double perovskite Sr₂MgWO₆ (I4/m), (001) plane strained biaxially by +2%, remaining dimensions unchanged / HSE06@PBE / calculated E_gap 4.7 eV [lab value: unstrained Sr2MgWO6 (I4/m): optical gap 3.6 eV (at room temperature, from the onset of optical absorption)]
AuSbAsBr (R3m) / AM05 / calculated E_gap 0.0 eV
Ge4Se3Te (Pm) / GW (G₀W₀@PBE) / calculated E_gap 0.9 eV
Y2SnSiO7 (Cm), on the lattice of Y2GeSiO7 / DFT-r2SCAN / calculated E_gap 4.3 eV
ordered Cd₀.₇₅Zn₀.₂₅Se (Pm), uniaxial [100] strain of +2.4%, laterally clamped / DFT-PBEsol / calculated E_gap 0.5 eV
Cu₂Se (Pn-3m) / DFT-r2SCAN / calculated E_gap 1.9 eV [lab value: Cu2Se (phase not stated): band gap 1.4 eV]
wurtzite AlP / mBJ / calculated E_gap 2.7 eV [lab value: AlP (F-43m): band gap 2.5 eV (4 K, excitonic edge of the indirect gap)]
purple plague (AuAl₂), under 3 GPa pressure / DFT (LDA) / calculated E_gap 0.0 eV [lab value: AuAl2 (Fm-3m) at ambient pressure: band gap 0 eV (a metal, no gap)]
ordered WS₀.₅Se₁.₅ (P3m1), uniaxial strain ε = +1% along [1-100] / GW (G₀W₀@PBE) / calculated E_gap 1.2 eV
ferroelectric LiNbO3 (R3c) / DFT (LDA) / calculated E_gap 3.5 eV [lab value: band gap 4.0 eV (approximate value)]
B3 BeSe / GW (G₀W₀@PBE) / calculated E_gap 3.8 eV [lab value: band gap 4.3 eV (adamantine, 300 K)]
MnS (Fm-3m) / HSE03 (remark: not the ground state) / calculated E_gap 0.0 eV
Ba4BiSb (I4mm), -2.4% biaxial strain in the (001) plane / DFT-PBE / calculated E_gap 0.0 eV
PbSi₄C₄Sn (P3m1), (0001) biaxial strain, ε = +0.8% / DFT (LDA) / calculated E_gap 0.0 eV
YLuO3 (P3m1), P3m1 order with 50% unlike pairs / DFT-PBE / calculated E_gap 4.0 eV
InGa₃Al₂As₆ (P3m1), (11-20) biaxial strain, ε = +1% / HSE06@PBE / calculated E_gap 0.9 eV